DFT results

Q: What does DFT-HSE06 give for HfPt3Si4 [Pm]?
A: The calculated band gap is 0.00 eV.

Task: estimate the GW (G0W0 from r²SCAN) result for PdF2-type NiF2 [Pa-3] (spins parallel).
Answer: calculated band gap 6.43 eV
Experiment gives NiF2 (P42/mnm) a band gap of 9.0 eV.

Q: What does DFT-HSE06 give for Hg2Li2SrP2 [R-3m]?
A: The calculated band gap is 0.00 eV.

Task: estimate the rVV10 result for PtSn4 [Ccce] (+1% uniaxial strain along [100], other dimensions held).
Answer: calculated band gap 0.00 eV
When unstrained PtSn4 (orthorhombic PtSn4 type, Ccce) is measured, the band gap is 0 eV (metallic, no gap).

Q: What does DFT-PBEsol give for SnPbSi4CGe5 [R3] (biaxial ε∥ = +1.6%, (0001) plane)?
A: The calculated band gap is 0.00 eV.

Q: What does DFT-HSE06 give for FeRu3Al12 [Amm2] (-2.25% biaxial strain in (001), no Poisson relaxation) (remark: doubtful: the k-points may have missed a band edge, or a crossing of bands)?
A: The calculated band gap is 0.32 eV.

Q: What does HSEsol give for Fr4NaAg3S4 [C2/m] (2 GPa)?
A: The calculated band gap is 2.61 eV.

Task: estimate the DFT-HSE06 result for Hf3NbCN3 [Amm2].
Answer: calculated band gap 0.00 eV

Task: estimate the DFT-r2SCAN result for TaPt6Ge [P4/mmm].
Answer: calculated band gap 0.00 eV

Q: What does DFT-HSE06 give for PbLiSeF [P4/nmm]?
A: The calculated band gap is 2.21 eV.

Task: estimate the mTASK result for BaBiPO6 [P312].
Answer: calculated band gap 2.45 eV

Task: estimate the HISS result for Hg2MgTe3 [P-3m1].
Answer: calculated band gap 0.00 eV

Task: estimate the DFT-r2SCAN result for Co2HfSi2 [I4/mmm] (+3% uniaxial strain along [110], other dimensions held).
Answer: calculated band gap 0.00 eV

Q: What does HSEsol give for RbKNaAs [P63mc]?
A: The calculated band gap is 0.64 eV.

Q: What does DFT-PBEsol give for SiBr4 [I-43m]?
A: The calculated band gap is 4.22 eV.

Task: estimate the DFT-PBEsol result for Zn2CdSe3 [Cmc21].
Answer: calculated band gap 0.97 eV

Task: estimate the DFT-r2SCAN result for TaW3C2N2 [Cm] (+1.6% [001] uniaxial strain).
Answer: calculated band gap 0.00 eV

Q: What does r²SCAN-L give for Hf6RhPb2 [P-62m] (+2% [0001] uniaxial strain)?
A: The calculated band gap is 0.00 eV.

Q: What does DFT-PBEsol give for MoVPt2Te8 [P2] (remark: doubtful)?
A: The calculated band gap is 0.00 eV.

Q: What does DFT-r2SCAN give for IrCu6 [Fmmm]?
A: The calculated band gap is 0.00 eV.

Q: What does DD-RSH-CAM give for C6H2B2Cl2O4 [P-1] (1 GPa)?
A: The calculated band gap is 5.99 eV.

Q: What does evGW0@PBEsol give for Mg3SnSi2O8 [C2/m] (biaxial ε∥ = -1%, (100) plane)?
A: The calculated band gap is 3.92 eV.

Task: estimate the HSE06+D3(BJ) result for W3ZrS6Te2 [Imm2] ([001] axis strained by +2%, remaining dimensions unchanged).
Answer: calculated band gap 0.00 eV

Q: What does DFT-HSE06 give for K2Li2HfS4 [C2/m] (strained +2.25% in shear between [010] and [001])?
A: The calculated band gap is 2.46 eV.